Calculated properties

Crystal & Symmetry & observed & Method & Volume [Å³/atom] \\
\hline
Ru2InSb5 & P21 & - & r2SCAN+rVV10 & 24 \\
orthorhombic Zr2MoN3 & Cmcm & - & DFT (r2SCAN) & 11 \\
cubic Si5P6H14 & I2_13 & - & DFT (r2SCAN) & 74 \\
orthorhombic Sb2F5 & Pnnm & - & r2SCAN+rVV10 & 16 \\
cubic CrCoRuSi & F-43m & - & DFT (r2SCAN) & 12 \\
tetragonal Sc4TiN5 & I4/mmm & - & DFT (r2SCAN) & 11 \\
trigonal Co3NiSn2 & P-3 & - & DFT (r2SCAN) & 16 \\
BeSn2N2 & Pm & - & DFT (r2SCAN) & 14 \\
ScSiO3 & C2/c & - & DFT (r2SCAN) & 12 \\
orthorhombic NaLiHgGe & Pnma & - & DFT (r2SCAN) & 21 \\
monoclinic RbTlS3 & P2_1 & - & r2SCAN+rVV10 & 30 \\
monoclinic Bi2ZnFeTe5 & P2/m & - & r2SCAN+rVV10 & 32 \\
orthorhombic CsPO3 & Pma2 & - & r2SCAN0 & 19 \\
cubic Ca2MoO4 & Fd-3m & - & DFT (r2SCAN) & 14 \\
monoclinic NiTiMoO6 & Cm & - & r2SCAN+U & 12 \\
trigonal K3CaY3Te7 & P3m1 & - & DFT (r2SCAN) & 36 \\
monoclinic Ag5PO4 & P2 & - & r2SCAN+rVV10 & 14 \\
NiTi7N8 & P21/m & - & DFT (r2SCAN) & 10 \\
monoclinic ZnScNb2N5 & Cm & - & DFT (r2SCAN) & 12 \\
monoclinic Sc3InSe6 & C2/c & - & r2SCAN+rVV10 & 24 \\
CuAuCrO5 & P21/m & - & r2SCAN+U & 14 \\
BaLa2MnO6 & Cm & - & r2SCAN+U & 16 \\
cubic CuO2 & Pa-3 & CuO2 (Fmmm): volume 18.93 Å³/atom (diffraction) & r2SCAN+U & 9 \\
Cr2Sn2S5 & Pbcm & - & r2SCAN+rVV10 & 21 \\